Relaxed structures from a DFT study of ZnO (P63mc) with As on 1.39% of the Zn sites (5.9×10²⁰ cm⁻³); periodic array of neutral dopants, at the undoped r2SCAN lattice

They can include metastable forms, forms that only their symmetry keeps from distorting, and reference structures, such as a clean host or a free molecule. Many lattices were held, and may come from another functional.

A doped cell (1 As, 72 O and 71 Zn atoms), relaxed in r2SCAN on the undoped crystal's lattice:
144
Lattice="-9.7064 -5.604 0 -9.7064 5.604 0 0 0 -15.6349" pbc="T T T"
Zn -9.601 -3.681 -15.597
Zn -14.58 -1.04 -15.626
Zn -17.694 -0.87 -15.597
Zn -11.374 -0.927 -15.631
Zn -8.191 -0.898 -15.626
Zn -6.49 1.821 -15.631
Zn -3.272 1.836 -15.624
Zn -9.752 1.852 -15.624
O -1.49 -0.86 -13.801
O -12.907 -3.747 -13.666
O -6.43 -3.712 -13.681
O -14.53 -0.946 -13.653
O -11.311 -0.921 -13.658
O -8.084 -0.903 -13.653
O -4.82 -0.915 -13.685
O -12.909 1.887 -13.685
O -9.699 1.904 -13.666
O -6.453 1.873 -13.658
O -9.655 -3.705 -13.642
O -17.742 -0.905 -13.642
Zn -11.271 -4.574 -12.992
Zn -8.028 -4.635 -13.005
Zn -16.137 -1.871 -13
Zn -12.917 -1.867 -13.015
Zn -3.249 -1.876 -13.044
Zn -9.689 -1.832 -13
Zn -6.46 -1.847 -13.047
Zn -14.536 0.933 -13.047
Zn -11.31 0.942 -13.02
Zn -4.839 0.942 -13.02
Zn -8.075 0.955 -13.015
Zn -9.596 3.734 -12.992
O -11.299 -4.668 -11.054
O -6.45 -1.853 -11.07
O -3.194 -1.844 -11.096
O -14.536 0.944 -11.07
O -11.303 0.948 -11.052
O -4.831 0.945 -11.052
O -9.692 3.756 -11.054
O -8.072 -4.661 -11.041
O -16.164 -1.86 -11.036
O -12.92 -1.867 -11.049
O -9.692 -1.86 -11.036
O -8.077 0.952 -11.049
Zn -12.922 -3.729 -10.406
Zn -9.682 -3.724 -10.395
Zn -6.447 -3.722 -10.433
Zn -17.773 -0.918 -10.395
Zn -14.538 -0.923 -10.422
Zn -11.31 -0.921 -10.41
Zn -8.068 -0.92 -10.422
Zn -4.831 -0.927 -10.433
Zn -1.595 -0.921 -10.393
Zn -12.924 1.884 -10.433
Zn -9.691 1.882 -10.406
Zn -6.453 1.874 -10.41
O -6.47 -3.735 -8.461
O -4.844 -0.932 -8.461
O -12.935 1.875 -8.461
O -12.924 -3.737 -8.438
O -9.702 -3.737 -8.426
O -17.794 -0.93 -8.426
O -14.552 -0.94 -8.449
O -11.321 -0.932 -8.439
O -8.091 -0.924 -8.449
O -1.608 -0.928 -8.429
O -9.698 1.884 -8.438
O -6.467 1.87 -8.439
Zn -11.315 -4.667 -7.784
Zn -8.077 -4.663 -7.8
Zn -16.171 -1.866 -7.811
Zn -12.936 -1.868 -7.808
Zn -9.702 -1.863 -7.811
Zn -6.471 -1.866 -7.844
Zn -3.232 -1.866 -7.821
Zn -14.558 0.933 -7.844
Zn -11.315 0.939 -7.829
Zn -8.086 0.939 -7.808
Zn -4.844 0.939 -7.829
Zn -9.699 3.742 -7.784
O -6.496 -1.878 -5.871
O -14.581 0.918 -5.871
O -11.315 0.923 -5.852
O -4.858 0.947 -5.852
O -8.097 -4.675 -5.82
O -12.952 -1.878 -5.829
O -9.719 -1.881 -5.832
O -3.251 -1.877 -5.845
O -8.102 0.931 -5.829
O -1.627 0.921 -5.8
O -9.722 3.734 -5.8
O -6.488 3.732 -5.832
Zn -4.886 -0.931 -5.272
Zn -12.956 1.839 -5.272
Zn -9.709 -3.74 -5.202
Zn -6.467 -3.734 -5.221
Zn -1.647 -0.951 -5.2
Zn -14.573 -0.937 -5.22
Zn -11.334 -0.939 -5.218
Zn -8.098 -0.944 -5.22
Zn -9.717 1.857 -5.199
Zn -6.48 1.862 -5.218
Zn -3.25 1.865 -5.199
Zn -8.093 4.669 -5.202
O -4.923 -0.913 -3.313
O -12.959 1.797 -3.313
O -9.725 -3.759 -3.202
O -6.471 -3.736 -3.243
O -14.581 -0.959 -3.242
O -1.678 -0.969 -3.186
O -11.343 -0.948 -3.235
O -8.121 -0.94 -3.242
O -3.237 1.843 -3.196
O -9.729 1.879 -3.196
O -6.492 1.859 -3.235
O -8.118 4.665 -3.202
Zn -3.347 -1.933 -2.702
Zn -1.626 0.911 -2.653
Zn -9.731 3.741 -2.653
Zn -8.073 -4.661 -2.614
Zn -12.963 -1.872 -2.622
Zn -9.726 -1.872 -2.617
Zn -6.488 -1.867 -2.603
Zn -14.568 0.919 -2.603
Zn -11.358 0.921 -2.626
Zn -8.103 0.918 -2.622
Zn -4.881 0.911 -2.626
Zn -6.484 3.72 -2.617
O -3.829 -2.211 -0.882
O -8.074 -4.661 -0.636
O -12.938 -1.937 -0.634
O -9.78 -1.874 -0.636
O -6.645 -1.858 -0.635
O -14.638 0.779 -0.635
O -11.353 0.946 -0.635
O -4.857 0.903 -0.635
O -8.146 0.972 -0.634
O -6.513 3.676 -0.636
O -1.513 0.788 -0.515
O -9.781 3.899 -0.515
Zn -6.427 -3.71 -0.038
Zn -4.978 -0.973 -0.029
As -1.687 -0.974 -0.004
Zn -13.038 1.779 -0.029

A doped cell (1 As, 72 O and 71 Zn atoms), relaxed in r2SCAN on the undoped crystal's lattice:
144
Lattice="-9.7064 -5.604 0 -9.7064 5.604 0 0 0 -15.6349" pbc="T T T"
Zn -13.01 -3.668 -15.619
Zn -9.638 -3.668 -15.619
Zn -17.702 -0.909 -15.619
Zn -14.56 -0.934 -15.632
Zn -8.089 -0.934 -15.632
Zn -4.947 -0.909 -15.619
Zn -12.967 1.775 -15.619
Zn -9.682 1.775 -15.619
O -1.618 -0.934 -13.943
O -9.692 -3.736 -13.655
O -6.462 -3.731 -13.663
O -17.788 -0.921 -13.655
O -14.56 -0.934 -13.658
O -11.324 -0.945 -13.663
O -8.089 -0.934 -13.658
O -4.86 -0.921 -13.655
O -12.934 1.855 -13.655
O -9.714 1.855 -13.655
O -6.48 1.873 -13.663
O -3.25 1.868 -13.655
Zn -11.324 -4.619 -13.057
Zn -3.28 -1.894 -13.057
Zn -9.662 3.71 -13.057
Zn -8.07 -4.659 -13.007
Zn -16.168 -1.87 -13.011
Zn -12.945 -1.859 -13.011
Zn -9.704 -1.859 -13.011
Zn -6.48 -1.87 -13.011
Zn -14.566 0.927 -13.011
Zn -11.324 0.912 -13.007
Zn -8.082 0.927 -13.011
Zn -4.872 0.945 -13.007
O -3.217 -1.857 -11.104
O -1.618 0.912 -11.104
O -9.725 3.747 -11.104
O -8.089 -4.67 -11.042
O -12.94 -1.872 -11.044
O -9.708 -1.872 -11.044
O -6.466 -1.868 -11.044
O -14.557 0.938 -11.044
O -11.324 0.935 -11.042
O -8.091 0.938 -11.044
O -4.853 0.934 -11.042
O -6.476 3.736 -11.044
Zn -9.716 -3.744 -10.422
Zn -6.471 -3.736 -10.408
Zn -14.56 -0.934 -10.413
Zn -11.324 -0.933 -10.408
Zn -8.089 -0.934 -10.413
Zn -4.841 -0.938 -10.422
Zn -1.618 -0.934 -10.406
Zn -12.939 1.88 -10.422
Zn -9.709 1.88 -10.422
Zn -6.47 1.868 -10.408
Zn -3.226 1.86 -10.422
Zn -8.101 4.666 -10.422
O -9.717 -3.744 -8.45
O -6.473 -3.737 -8.437
O -14.56 -0.934 -8.441
O -11.324 -0.931 -8.437
O -8.089 -0.934 -8.441
O -4.841 -0.939 -8.45
O -1.618 -0.934 -8.444
O -12.94 1.881 -8.45
O -9.708 1.881 -8.45
O -6.469 1.867 -8.437
O -3.225 1.86 -8.45
O -8.101 4.665 -8.45
Zn -8.094 -4.673 -7.823
Zn -12.942 -1.874 -7.824
Zn -9.706 -1.874 -7.824
Zn -6.465 -1.865 -7.824
Zn -3.232 -1.866 -7.794
Zn -14.554 0.937 -7.824
Zn -11.324 0.94 -7.823
Zn -8.094 0.937 -7.824
Zn -4.848 0.931 -7.823
Zn -1.618 0.93 -7.794
Zn -9.71 3.738 -7.794
Zn -6.477 3.739 -7.824
O -8.09 -4.671 -5.842
O -12.942 -1.874 -5.845
O -9.707 -1.874 -5.845
O -6.466 -1.865 -5.845
O -3.23 -1.865 -5.815
O -14.555 0.937 -5.845
O -11.324 0.936 -5.842
O -8.094 0.937 -5.845
O -4.852 0.933 -5.842
O -1.618 0.928 -5.815
O -9.712 3.739 -5.815
O -6.476 3.739 -5.845
Zn -9.701 -3.734 -5.215
Zn -6.469 -3.735 -5.233
Zn -17.791 -0.93 -5.215
Zn -14.56 -0.934 -5.237
Zn -11.324 -0.936 -5.233
Zn -8.089 -0.934 -5.237
Zn -4.858 -0.93 -5.215
Zn -1.618 -0.934 -5.184
Zn -12.941 1.862 -5.215
Zn -9.708 1.862 -5.215
Zn -6.473 1.869 -5.233
Zn -3.241 1.87 -5.215
O -14.56 -0.934 -3.256
O -8.089 -0.934 -3.256
O -9.703 -3.735 -3.226
O -6.469 -3.735 -3.249
O -17.793 -0.931 -3.226
O -11.324 -0.936 -3.249
O -4.856 -0.931 -3.226
O -1.618 -0.934 -3.179
O -12.941 1.865 -3.226
O -9.708 1.865 -3.226
O -6.472 1.869 -3.249
O -3.239 1.869 -3.226
Zn -8.078 -4.664 -2.619
Zn -11.324 -4.636 -2.624
Zn -16.166 -1.871 -2.629
Zn -12.945 -1.857 -2.629
Zn -9.703 -1.857 -2.629
Zn -6.482 -1.871 -2.629
Zn -3.265 -1.885 -2.624
Zn -14.568 0.926 -2.629
Zn -11.324 0.922 -2.619
Zn -8.08 0.926 -2.629
Zn -4.864 0.94 -2.619
Zn -9.677 3.719 -2.624
O -8.088 -4.67 -0.635
O -11.324 -4.537 -0.579
O -16.15 -1.88 -0.648
O -6.498 -1.88 -0.648
O -3.351 -1.934 -0.579
O -12.945 -1.839 -0.648
O -9.703 -1.839 -0.648
O -14.583 0.916 -0.648
O -11.324 0.934 -0.635
O -8.065 0.916 -0.648
O -4.853 0.934 -0.635
O -9.591 3.67 -0.579
As -1.618 -0.934 -0.176
Zn -6.464 -3.732 -0.003
Zn -11.324 -0.942 -0.003
Zn -6.478 1.872 -0.003
